With HSE06, we obtain for a (0 1 0)-oriented Cs2HgI4 surface (P21/m, #11) (terminated by I over Cs2HgI2, from the bulk band edges) a conduction band minimum below the vacuum level of 3.53 eV.
With HSE06, we obtain for a (1 0 0)-oriented alpha-GeS surface (terminated by Ge over S, from the bulk band edges) a conduction band minimum below the vacuum level of 3.42 eV. Measurements on GeS (Pnma) find an electron affinity of 4.11 eV (photoemission ionisation energy minus band gap).
With r2SCAN, we obtain for the (001) surface of AgAuP3 (C2/m) (ending in half a plane of Ag over P, from the bulk band edges) a conduction band minimum below the vacuum level of 4.66 eV.
Calculations on a (1 1 0)-oriented B2SeS2 surface (I41md, #109) (terminated by BS over Se, from the bulk band edges) with r2SCAN yield a conduction band minimum below the vacuum level of 3.26 eV.
With r2SCAN, we obtain for a (0 0 1)-oriented Cs2Li3GaO4 surface (Ibam, #72) (terminated by a half-occupied layer of Cs over 2 O, from the bulk band edges) a conduction band minimum below the vacuum level of -2.30 eV.
Calculations on a (10-11)-oriented Sr3Te2Se surface (P-3m1, #164) (terminated by a half-occupied layer of Se over Sr, from the bulk band edges) with HSE06 yield a conduction band minimum below the vacuum level of 2.67 eV.
With r2SCAN+rVV10, we obtain for a (0 1 0)-oriented Y6RuI10 surface (P-1, #2) (terminated by I over I and YI, from the bulk band edges) a conduction band minimum below the vacuum level of 3.78 eV.
Calculations on the (001) surface of Sr2CuFeO3S (P4/nmm) (ending in half a plane of Cu over S, from the bulk band edges) with HSE06 yield a conduction band minimum below the vacuum level of 3.13 eV.
Calculations on a (1 0 -1)-oriented Ba2CaSnS4 surface (P2/m, #10) (terminated by S over BaSn, from the bulk band edges) with r2SCAN+rVV10 yield a conduction band minimum below the vacuum level of 2.43 eV.
Calculations on a (0 0 1)-oriented RbAg3Te2 surface (C2/m, #12) (terminated by Rb over Te, from the bulk band edges) with r2SCAN+rVV10 yield a conduction band minimum below the vacuum level of 2.10 eV.
With HSE06, we obtain for a (0001)-oriented Ba3Ta2VO9 surface (P-3m1, #164) (terminated by a half-occupied layer of V over Ba, from the bulk band edges) a conduction band minimum below the vacuum level of 0.89 eV.
With r2SCAN, we obtain for a (0 1 0)-oriented RbSb2(PO4)(SO4)2 surface (P-1, #2) (terminated by a half-occupied layer of O over a half-occupied layer of O and OS, from the bulk band edges) a conduction band minimum below the vacuum level of 3.06 eV.